Computed values

We ran hybrid DFT (HSE06) on BaMg2Sb2 (P-3m1) and found that its theoretical minimum direct band gap is 2.15 eV. We ran hybrid DFT (HSE06) on trigonal Na₃BrCl₂ (P3̄m1) and found that its theoretical minimum direct band gap is 5.53 eV. Measurements on BaO (Fm-3m) find a smallest direct gap of 3.98 eV (NaCl type, single crystal, 2 K, direct gap at X point), a band gap of 3.8 eV (cubic, 300 K) and a density of 6.02 g/cm³ (halite type). We ran hybrid DFT (HSE06) on rock-salt BaO and found that its theoretical minimum direct band gap is 3.30 eV, its theoretical E_g^SOC is 3.26 eV, its mass per unit volume is 6.02 g/cm³ and its energy relative to competing phases is -498 meV/atom. When monoclinic Mg₂ZnS₃ (Cc) is calculated with hybrid DFT (HSE06), the theoretical minimum direct band gap is 4.10 eV. In the lab, PbTe0.5Se0.5 (alloy, Fm-3m) shows a band gap of 0.3 eV (300 K, optical gap). When rhombohedral ordered PbTe₀.₅Se₀.₅ (R3̄m) is calculated with hybrid DFT (HSE06), the theoretical minimum direct band gap is 0.94 eV and the theoretical E_g^SOC is 0.20 eV. When Pb2SnO4 (P42/mbc) is calculated with hybrid DFT (HSE06), the theoretical minimum direct band gap is 3.31 eV and the theoretical E_g^SOC is 3.09 eV. We ran hybrid DFT (HSE06) on cubic Sm₂MgSe₄ (Fd3̄m) (remark: 4f levels left out) and found that its theoretical minimum direct band gap is 1.93 eV and its theoretical E_g^SOC is 1.79 eV. When Y4PtO4(PO4)3 (P1) is calculated with hybrid DFT (HSE06), the theoretical minimum direct band gap is 2.07 eV. We ran DFT (r2SCAN) on pyrochroite Mn(OH)₂ (P3̄m1) and found that its theoretical minimum direct band gap is 1.89 eV. We ran HSEsol on ScInSe2 (R-3m) and found that its theoretical minimum direct band gap is 1.43 eV, its mass per unit volume is 5.36 g/cm³ and its energy relative to competing phases is 48 meV/atom. We ran hybrid DFT (HSE06) on orthorhombic Ra₄In₆O₁₃ (Iba2) and found that its theoretical minimum direct band gap is 1.71 eV, its mass per unit volume is 7.96 g/cm³ and its energy relative to competing phases is 34 meV/atom. In experiments on SiB3 (Imma), the band gap is 2.0 eV (diffuse reflectance). We ran hybrid DFT (HSE06) on SiB3 (Imma) and found that its theoretical minimum direct band gap is 2.22 eV.